Calculated properties

r2SCAN run on CdGe₂Te₂Br₂ (P3̄m1, no. 164) finished: ΔHf = -0.49 eV per atom
r2SCAN run on Cu₂YLa₂O₄Se₂ (I4/mmm, no. 139) finished: ΔHf = -2.50 eV per atom
r2SCAN run on Ti₄N₃ (titanium nitride) (R3̄m, no. 166) finished: ΔHf = -1.75 eV per atom
r2SCAN+rVV10 run on distorted-rutile NbO₂ (I4₁/a, no. 88) finished: ΔHf = -2.85 eV per atom; vs experimental value: formation enthalpy = -796.6 kJ/mol (298 K)
r2SCAN run on Ti-W compound TiW₃ (Immm, no. 71) finished: ΔHf = -0.06 eV per atom
r2SCAN run on BaPd3Sb5 (P6/mmm) finished: ΔHf = -0.43 eV per atom
r2SCAN+rVV10 run on InS (indium sulfide) (P6₃/mmc, no. 194) finished: ΔHf = -0.69 eV per atom; vs experimental value: InS (Pnnm): formation enthalpy = -0.7157 eV/atom (298.15 K)
r2SCAN run on CrVO4-type InPO₄ (Cmcm, no. 63) finished: ΔHf = -2.25 eV per atom
r2SCAN run on BaGeO₃ (P1̄, no. 2) finished: ΔHf = -2.49 eV per atom
r2SCAN+rVV10 run on MgCdBiSb₃ (magnesium cadmium bismuth antimonide) (P1, no. 1) finished: ΔHf = -0.10 eV per atom
r2SCAN run on CuNiTe₂ (copper nickel telluride) (P3̄m1, no. 164) finished: ΔHf = -0.07 eV per atom
HSE06 run on Cu₂GeO₃ (Cmc2₁, no. 36) finished: ΔHf = -1.04 eV per atom
HSE06+D3 run on SrF₂ (strontium fluoride) (P6₃/mmc, no. 194) finished: ΔHf = -3.85 eV per atom; vs experimental value: SrF2 (Fm-3m): formation enthalpy = -290.5 kcal/mol, or -4.199 eV/atom
r2SCAN run on CrB-type HfAl (Cmcm) finished: ΔHf = -0.45 eV per atom; vs experimental value: formation enthalpy = -79.79 kJ/mol (direct synthesis calorimetry)
r2SCAN run on NaI (sodium iodide) (P6₃/mmc, no. 194), spin-paired calculation finished: ΔHf = -1.43 eV per atom; vs experimental value: NaI (Fm-3m): formation enthalpy = -288 kJ/mol (298 K)
r2SCAN+U run on Cu₃SiO₄ (I4̄2m, no. 121) finished: ΔHf = -1.48 eV per atom